Calculated properties

tetragonal Ti2NbRu3 (P4/mmm)
functional: PET-OMAD-S (machine-learned potential)
elastic stiffness constant C44: 84.70 GPa
ν_VRH: 0.324
longitudinal wave velocity of the polycrystalline aggregate: 5.963 km/s
isotropic aggregate VS: 3.043 km/s
elastic Debye temperature θD: 415.8 K

trigonal Ga2AsSb (P3m1)
functional: r²SCAN+D3(BJ)-ATM
elastic stiffness constant C44: 35.11 GPa
ν_VRH: 0.244
empirically estimated Vickers hardness: 5.797 GPa
longitudinal wave velocity of the polycrystalline aggregate: 4.552 km/s
isotropic aggregate VS: 2.648 km/s
elastic Debye temperature θD: 297.2 K

B2 HfRu (Pm-3m)
functional: revPBE
elastic stiffness constant C44: 78.95 GPa
ν_VRH: 0.286
longitudinal wave velocity of the polycrystalline aggregate: 4.929 km/s
isotropic aggregate VS: 2.699 km/s
elastic Debye temperature θD: 345.8 K

face-centered cubic Pd
functional: revTPSS
elastic stiffness constant C44: 83.32 GPa
ν_VRH: 0.378
longitudinal wave velocity of the polycrystalline aggregate: 4.816 km/s
isotropic aggregate VS: 2.131 km/s
elastic Debye temperature θD: 293.0 K
experimental value: C44 = 71.7 GPa (at room temperature, on a single crystal), Poisson's ratio = 0.39 (fcc), longitudinal speed of sound = 4372 m/s, or 4.372 km/s (polycrystal, 293 K), transverse speed of sound = 1900 m/s (fcc), Debye temperature = 274 K (fcc)

Co9Cu5 (P3m1)
functional: PET-OMat-S (machine-learned potential)
elastic stiffness constant C44: 55.45 GPa

Ir2Cu (I4/mmm)
functional: MACE-MPA-0 (machine-learned potential)
elastic stiffness constant C44: 127.7 GPa
ν_VRH: 0.294
longitudinal wave velocity of the polycrystalline aggregate: 4.723 km/s
isotropic aggregate VS: 2.550 km/s
elastic Debye temperature θD: 353.4 K

rhombohedral SnGeS2 (R3m)
functional: PET-OMAD-S (machine-learned potential)
elastic stiffness constant C44: 31.18 GPa
ν_VRH: 0.317
longitudinal wave velocity of the polycrystalline aggregate: 3.948 km/s
isotropic aggregate VS: 2.044 km/s
elastic Debye temperature θD: 245.4 K

tetragonal MoAlN2 (P4/mmm)
functional: PET-OMAD-S (machine-learned potential)
elastic stiffness constant C44: 48.69 GPa
ν_VRH: 0.356
longitudinal wave velocity of the polycrystalline aggregate: 8.146 km/s
isotropic aggregate VS: 3.855 km/s
elastic Debye temperature θD: 613.7 K

hexagonal Hf7V (P-6m2)
functional: PET-OMat-S (machine-learned potential)
elastic stiffness constant C44: 46.77 GPa
ν_VRH: 0.305
longitudinal wave velocity of the polycrystalline aggregate: 3.673 km/s
isotropic aggregate VS: 1.945 km/s
elastic Debye temperature θD: 232.8 K

rhombohedral Li2TaNbS6 (R3)
functional: SevenNet-0 (machine-learned potential)
elastic stiffness constant C44: 3.00 GPa
ν_VRH: 0.256

rhombohedral Zr2NS (R-3m)
functional: SevenNet-0 (machine-learned potential)
elastic stiffness constant C44: 54.18 GPa
ν_VRH: 0.339
longitudinal wave velocity of the polycrystalline aggregate: 6.148 km/s
isotropic aggregate VS: 3.036 km/s
elastic Debye temperature θD: 408.3 K

tetragonal W2V3C5 (I-4m2)
functional: PET-MAD-S 1.6 (machine-learned potential)
elastic stiffness constant C44: 57.67 GPa
ν_VRH: 0.384
longitudinal wave velocity of the polycrystalline aggregate: 6.102 km/s
isotropic aggregate VS: 2.651 km/s
elastic Debye temperature θD: 389.3 K

rhombohedral Ag2TaNbO6 (R3)
functional: MACE-MPA-0 (machine-learned potential)
elastic stiffness constant C44: 29.66 GPa
ν_VRH: 0.357
longitudinal wave velocity of the polycrystalline aggregate: 4.787 km/s
isotropic aggregate VS: 2.260 km/s
elastic Debye temperature θD: 324.6 K

rock-salt TiN (Fm-3m)
functional: DFT-PBE
elastic stiffness constant C44: 166.9 GPa
experimental value: C44 = 163 GPa (cubic)

hexagonal Mg5Co9As7 (P-6)
functional: PET-OMat-S (machine-learned potential)
elastic stiffness constant C44: 47.45 GPa
ν_VRH: 0.351
longitudinal wave velocity of the polycrystalline aggregate: 5.241 km/s
isotropic aggregate VS: 2.513 km/s
elastic Debye temperature θD: 347.9 K

tetragonal TaNbO4 (I41md)
functional: PET-OMat-S (machine-learned potential)
elastic stiffness constant C44: 87.18 GPa
ν_VRH: 0.308
longitudinal wave velocity of the polycrystalline aggregate: 6.992 km/s
isotropic aggregate VS: 3.680 km/s
elastic Debye temperature θD: 532.2 K